Calculated properties

According to TM, a (101̄1) slab of palladium gold silicide Pd₂AuSi₄ [R3̄m, #166] (d_slab = 10.0 Å) (remark: doubtful: it includes the strain energy of another functional's geometry) has a surface energy of 1.03 J/m2.

According to DFT (r2SCAN), a Sr-on-Ca substitution in calcium cobalt arsenide CaCo₂As₂ [Cmme, #67] (site fraction 1/6) has a density of states within about 0.4 eV of the Fermi level of 0.657 states/eV per atom, a spin polarisation near the Fermi level of -7.50 %, a net spin moment of the cell of 4.509 μB and a largest spin moment on one atom of 0.950 μB.

According to WC, the aluminum antimonide (0 1 0) surface [Cm, #8] (d_slab = 9.6 Å) has a work function of 4.18 eV. In experiments on AlSb (zincblende, F-43m), the work function is 4.86 eV.

At the PET-OMat-S (machine-learned potential) level, Hf₂Zr₃C₂N₃ [I4/mmm, #139] shows a shear modulus (Hill average) of 157.1 GPa, a Young's modulus (Hill average) of 386.1 GPa, an elastic constant C11 of 441.1 GPa, an elastic constant C12 of 164.1 GPa, an elastic constant C13 of 108.5 GPa and an elastic constant C33 of 492.2 GPa.

According to DFT (PBEsol), a (101̄0) slab of CoIn₆Bi₂ intermetallic [P6̄2m, #189] (d_slab = 6.9 Å) has a surface energy of 0.42 J/m2.

According to r2SCAN+rVV10, Ag substituting for In in YCo2In [Pmma] (1 in 8) (remark: doubtful: it includes the strain energy of another functional's geometry) has a substitution energy of 0.31 eV.

At the r2SCAN+D4 level, an isolated sheet of CeH₂P₂O₆ [P3̄m1, #164] (N = 2 layers) shows a cleavage energy of 0.25 J/m2.

According to hybrid DFT (HSE06), a (1 1 0) slab of ytterbium cerium selenide YbCeSe₃ [Cmcm, #63] (d_slab = 3.8 Å) has a calculated band gap of 0.82 eV.

According to DFT (PBEsol), Zr3Ir2PdAl3 [P-62m] has a density of states within about 0.2 eV of the Fermi level of 0.425 states/eV per atom.

According to HISS, a (1 1 0) slab of NiAu₅In₄ intermetallic [C2/m, #12] (d_slab = 11.8 Å) has a work function of 4.33 eV.

According to DFT (r2SCAN), a (101̄0) slab of palladium telluride Pd₂Te₃ [P3̄m1, #164] (d_slab = 14.2 Å) has a surface energy of 0.39 J/m2.

According to HSEsol, a (1 0 1) slab of W₃Cr₂ intermetallic [P4/mmm, #123] (d_slab = 11.9 Å) has a density of states within about 0.2 eV of the Fermi level of 0.430 states/eV per atom, a spin polarisation near the Fermi level of 0.57 % and a largest spin moment on one atom of 3.518 μB.

At the DFT (PBEsol) level, Cs4Pb2Cl4IBr3 [Amm2] shows a volume of 40.6 Å³/atom.

According to DFT (PBEsol), a Ga-on-Sn substitution in A15 Mo₃Sn [Pm3̄n, #223] (site fraction 1/8) has a density of states within about 0.4 eV of the Fermi level of 0.561 states/eV per atom.

At the PET-OMAD-S (machine-learned potential) level, the zirconium aluminum nitride Zr₆AlN [R3̄, #148] shows a shear modulus (Hill average) of 41.70 GPa, a Young's modulus (Hill average) of 110.7 GPa, an elastic constant C11 of 167.4 GPa, an elastic constant C12 of 77.70 GPa, an elastic constant C13 of 70.04 GPa and an elastic constant C33 of 189.7 GPa.

According to DFT (r2SCAN), a neutral O vacancy defect (site 1 of 3) in zinc vanadium oxide Zn₂V₃O₈ [C2/m, #12] (26-atom supercell) (remark: doubtful: the cells may be in different spin or electronic states, so their differences needn't come from the stated change) has a net spin moment of the cell of 2 μB and a largest spin moment on one atom of 0.905 μB.

According to hybrid DFT (HSE06), GaSn₇Si₆Ge₁₀ [P1, #1] (near configuration) (remark: doubtful) has a density of states within about 0.4 eV of the Fermi level of 0.101 states/eV per atom.

According to PET-OMat-S (machine-learned potential), Mn₂FeCo₅Ni₁₂ intermetallic [Pm, #6] has a bulk modulus of 181 GPa.

According to SG4, the (001) surface of Pd8AuSn2 [Immm] (12.0 Å film) has a density of states within about 0.2 eV of the Fermi level of 0.532 states/eV per atom.

According to DFT (r2SCAN), W substituting for Ti in L12 TiAl3 [Pm-3m] (6.25% W) has a density of states within about 0.4 eV of the Fermi level of 0.516 states/eV per atom.

According to DFT (PBEsol), a (0 0 1) slab of Co₂Ni intermetallic [I4₁/amd, #141] (d_slab = 15.5 Å) has a mean distance to the nearest neighbour of 2.418 Å, a distance between the film's outermost nuclei of 13.67 Å and a shortest distance between two atoms of 2.390 Å.

At the r2SCAN+D3(BJ) level, an isolated sheet of Ta₃TeI₇ [P6₃mc, #186] (N = 2 layers) (remark: doubtful) shows an ionization energy of 5.39 eV.

According to DFT (LDA), an isolated sheet of titanium tin sulfide TiSn₂S₆ [P3̄1m, #162] (number of layers: 1) has a cleavage energy of 0.30 J/m2.

According to DFT (r2SCAN), Cs₂SnBr₄I₂ [I4/mmm, #139] has a calculated band gap of 1.13 eV. As measured, Cs2SnBr4I2 (alloy, Fm-3m) has an optical gap of 1.63 eV (film, UV-vis-NIR absorption edge).